First-principles data

compound, space group, method, modulus of rigidity [GPa], Young's modulus E [GPa], experimental value
Ta₂Ti₄Ge₃C₄, P-6m2, r²SCAN, 124, 306, -
Sn₂₃GdO₄₇F, Amm2, r²SCAN, 93, 242, -
orthorhombic ZnSnN2, Pna21, r²SCAN, 70, 183, -
ZnCu₈Pt₁₄Na₁₀Cs₂, C2/m, r²SCAN, 27, 67, -
Rh₃Zn₂O₈, R-3m, r²SCAN, 51, 138, -
La4Ru12Rh3SbAs48, R-3, r²SCAN, 82, 202, -
BeZn₆HgTe₈, P-42m, r2SCAN+rVV10, 25, 64, -
HfCl₄, P2/c, r2SCAN+rVV10, 8, 21, -
Bi₆Rh₂Ni, Cm, r²SCAN, 19, 49, -
BiPO₄, I4₁/amd, r²SCAN, 34, 93, -
W₄Th₃N₁₂, Im-3, r²SCAN, 124, 322, -
NbCrO₄, P-42₁m, r²SCAN, 108, 280, "NbCrO4 (alloy, P42/mnm): shear modulus = 100 GPa, Young's modulus = 253 GPa"
Al₂AuRu, P4/mmm, r²SCAN, 83, 217, -
AlCo₇KAs₂₄, R3, r²SCAN, 85, 202, -
Sn5O6, P21/c, r²SCAN, 22, 52, -
CuPd(HCO3)(NO3)3, P21, r2SCAN+U+rVV10, 10, 26, -
LiB₂C₂, R-3m, r2SCAN+D4, 50, 130, -
Ag₂BaSiS₄, I222, r2SCAN+rVV10, 19, 50, -
Pd5SnP, P4/mmm, r²SCAN, 44, 121, -
Ga₁₀ZnPdTi₄, P4/mmm, r²SCAN, 66, 168, -
GaMn₄Se₈, F-43m, r²SCAN, 24, 63, -
TlCu2Se2, I4/mmm, r²SCAN, 18, 46, -
half-Heusler TiPtSn, F-43m, r²SCAN, 63, 166, -
SnRh₂Ca₂, P4/mbm, r²SCAN, 27, 74, -